First-principles data

palmierite-type barium orthovanadate by PBE (remark: without LO-TO splitting) -> highest zone-center phonon 841 cm-1
tetraboron carbide (space group #8) by RPBE -> isotropic shear modulus 196 GPa, isotropic Young's modulus 457 GPa, isotropic Poisson's ratio 0.168 [observed: B4C (R-3m): Young's modulus 440 GPa (ceramic, density 2.51 g/cm3), Poisson's ratio 0.21 (reinforcement particles); B4C (rhombohedral, R-3m): shear modulus 185 GPa]
α-elemental terbium by revTPSS -> isotropic shear modulus 25.4 GPa, isotropic Young's modulus 63.1 GPa, isotropic Poisson's ratio 0.244, elastic constant C11 73.3 GPa, elastic constant C12 21.5 GPa, elastic constant C13 23.4 GPa [observed: shear modulus 22.4 GPa (single crystal, Hill average of measured single-crystal constants), Young's modulus 57.5 GPa (hcp), Poisson's ratio 0.261, C11 69.2 GPa (hexagonal, single crystal, 298 K), C12 25 GPa (single crystal), C13 22.99 GPa (single crystal, 295 K, ultrasonic pulse superposition)]
In4(P2S6)3 (space group #14) by r2SCAN -> cohesive energy 3.46 eV per atom
strontium bismuth niobium oxide (space group #36) by PBEsol, harmonic, on the crystal relaxed again in that -> highest phonon at Γ with LO-TO splitting 870 cm⁻¹
rock-salt LiCl (space group Fm-3m), on the r2SCAN structure by HSE06 with spin-orbit coupling -> theoretical least direct gap 7.74 eV [observed: band gap 9.5 eV (NaCl structure, approximate value)]
gamma-copper monoiodide by revPBE+D3 -> bulk modulus 48 GPa [observed: bulk modulus 36.6 GPa (powder, high-pressure neutron diffraction)]
Pt2B (space group P63/mmc) by revTPSS -> volume 12.5 Å³/atom